DFT results

* cubic perovskite PbSnO₃ in Pm-3m, #221: PET-MAD-S 1.6 (machine-learned potential) minimum optical phonon frequency ω_min at the Γ point (imaginary modes negative) -112.4 cm-1
* CuZrWO₆ in P4₂nm, #102, (110) biaxial strain, ε = -1%: GGA-PBEsol (remark: doubtful) net spin moment 0.11 μB/atom
* AsTaF₈ in Cmmm, #65: optB88-vdW (remark: doubtful: the result may have an error that comes from the set-up or the analysis) conduction-band effective mass 3.15 m0
* Ga2SeS in P3m1: PBE+D3(BJ) average volume per atom 23.2 Å³/atom
* CdHgZnSe₃ in C222, #21: PET-OMat-S (machine-learned potential) polycrystalline shear wave velocity 1.729 km/s, θD from elastic constants 190.1 K
* Ge3Si7 in Cm: LDA (remark: doubtful) conduction-band effective mass 0.27 m0
* hexagonal ZnS, initial structure: wurtzite: PET-OMAD-S (machine-learned potential) relative energy E_rel vs. the P63mc (form 1) polymorph 1.20 meV per atom
* BiGaO₃ in I4/mcm, #140: HSE06@PBE calculated band gap 2.55 eV
* PtTe2, sheet: GGA-PBEsol minimum optical phonon frequency ω_min at the Γ point (imaginary modes negative) 130.8 cm-1
* AgInAu₂Sn in P3m1, #156, (10-10) biaxial strain, ε = -1.2%: GGA-PBE DOS near EF (about ±0.2 eV) 0.346 states/eV per atom, average of the two in-plane principal stresses (tension taken as positive) -0.031 GPa
* GaAl₅P₆ in Cm, #8, (100) biaxial strain, ε = +2%: GGA-PBEsol conduction-band effective mass 0.35 m0
* Hf3Nb2N5 in R-3m: PET-OMat-S (machine-learned potential) formation energy -1.46 eV per atom
* IrPt₇Si₈ in Pm, #6, (100) biaxial strain, ε = +3%: r²SCAN cell parameter a 5.437 angstrom, cell length b 7.413 angstrom, c-axis lattice parameter 6.151 angstrom, crystal density 11.94 g/cm³, average nearest-neighbour interatomic distance 2.418 angstrom, shortest Pt nearest-neighbour distance 2.406 angstrom
* K₃TaO₈ in I-42m, #121, (001) biaxial strain, ε = -1.5%: GGA-PBEsol conduction-band effective mass 1.51 m0
* BaCaTi₂O₆ in P4/mmm, #123, ordering with P4/mmm symmetry, 33% of pairs unlike: MACE-MPA-0+D3(BJ) (machine-learned potential) average volume per atom 12.2 Å³/atom
* KNbO3 in Amm2, started as Amm2: MACE-MPA-0+D3(BJ) (machine-learned potential) average volume per atom 13.4 Å³/atom [measured: volume 12.94 Å³/atom (diffraction)]